Calculated properties

rhombohedral CdZn3Te3Se (#160) | DFT (PBEsol) | computed E_g: 0.9 eV
W3NbTe6S2, sheet | DFT (PBEsol) | computed E_g: 0.0 eV
cubic cobalt disulphide (CoS2) (#205) | HSEsol | computed E_g: 0.0 eV; vs expt.: band gap 0 eV (a metal, no gap)
rhombohedral GaInSSe (#160), sheet, 1 layer | PBE+D3(BJ) | computed E_g: 1.4 eV
trigonal WSSe (#164) | DFT-LDA | computed E_g: 0.7 eV; vs expt.: WSSe (P3m1): optical gap 1.89 eV (film, 1 layer, 4 K, reflectance contrast and photoluminescence)
monoclinic Al2In3Y3N8 (#8) | HSE06@PBE | computed E_g: 2.7 eV
rhombohedral dibismuth tritelluride (Bi2Te3) (#166), sheet, 1 layer | HSEsol | computed E_g: 1.4 eV; vs expt.: Bi2Te3 (R-3m): band gap 0.1 eV (film, 2 layers, Scanning tunnelling spectroscopy)
ScSbSeTe2 (R3m), sheet, 2 layers | PBE+D3(BJ) (remark: doubtful: the gap is so narrow that the bands may be crossed or inverted) | computed E_g: 0.1 eV
hexagonal In2Na(10-11) surface (#191), 5.5 Å film | r2SCAN meta-GGA | computed E_g: 0.0 eV
monoclinic palladium ditelluride (PdTe2) (#12) | DFT (PBEsol) | computed E_g: 0.0 eV; vs expt.: PdTe2 (C6, P-3m1): band gap 0 eV (a metal, no gap)
alpha-quartz silicon(IV) oxide(0001) surface, 10.9 Å film | HSE06@PBE | computed E_g: 5.7 eV; vs expt.: bulk SiO2 (quartz, P3121): band gap 9.0 eV (approximate)
trigonal Al2GaSb3(11-20) surface (#156), 4.3 Å film | HSE06 hybrid DFT | computed E_g: 1.9 eV
η-Sn4Au(001) surface (#68), 12.9 Å film | DFT (PBEsol) | computed E_g: 0.0 eV
delta-hafnium(III) nitride(001) surface, 4.5 Å film | PBE+rVV10L | computed E_g: 0.0 eV; vs expt.: bulk HfN (Fm-3m): band gap 0 eV (a metal, no gap)
tetragonal BNbO4 (#141) | r2SCAN meta-GGA | computed E_g: 3.3 eV
orthorhombic GeAsSe (#52), sheet, 1 layer | HSE06@PBE | computed E_g: 2.7 eV
monoclinic ZrHfN2O (#8) | DFT (PBEsol) | computed E_g: 1.7 eV
Si6Ge2CSn3 (Cm) | HSE06 hybrid DFT | computed E_g: 0.0 eV
K4ZnPAs (R3m) | HSE06@PBE | computed E_g: 1.5 eV
CdHgSTe (R3m), (11-20) surface, 6.5 Å film | DFT (PBEsol) | computed E_g: 1.0 eV
tetragonal ordered Ge0.5Si0.5O2(100) surface (#113), 8.6 Å film | HSE06@PBE | computed E_g: 4.9 eV
hexagonal tungstia (#191) | DFT (PBEsol) | computed E_g: 0.6 eV; vs expt.: WO3 (hexagonal, P6/mmm): optical gap 3.17 eV (nanostructure, hydrothermal nanosheet film grown with 20% ethanol, UV-Vis Tauc plot)
Ge2SSe (Pmc21), sheet, 1 layer | DFT-LDA | computed E_g: 1.2 eV; vs expt.: bulk Ge2SSe (alloy, Pnma): band gap 1.38 eV (polarised absorption and photoreflectance)
monoclinic NbLaBa2O6 (#12) | HSE06@PBE | computed E_g: 5.0 eV
HfTiSn2S8 (C2/m) | DFT (PBE) | computed E_g: 0.2 eV
RuGe2 (Fm-3m), (111) surface, 16.9 Å film | DFT (PBEsol) | computed E_g: 0.0 eV
B1 zinc monoxide | GW (G0W0@PBE) | computed E_g: 2.0 eV; vs expt.: ZnO (P63mc): band gap 3.4 eV (0 K)
gallium(III) antimonide (GaSb), (110) surface plane, 11.0 Å film | HSE06 hybrid DFT | computed E_g: 1.0 eV; vs expt.: bulk GaSb (F-43m): band gap 0.68 eV (300 K)
α-cristobalite germanium(IV) oxide(001) surface, 5.5 Å film | HSE03 | computed E_g: 3.3 eV; vs expt.: bulk GeO2 (amorphous): optical gap 5.63 eV
Cd2SnO4 (Pbam), (010) surface, 14.9 Å film | DFT (PBE) | computed E_g: 0.6 eV
ZrTiO4, (100) film, about 10 Å thick, with Se for the outermost O | HSE06 hybrid DFT | computed E_g: 3.5 eV
orthorhombic SnGe2SiO8 (#44) | HSE06@PBE | computed E_g: 3.6 eV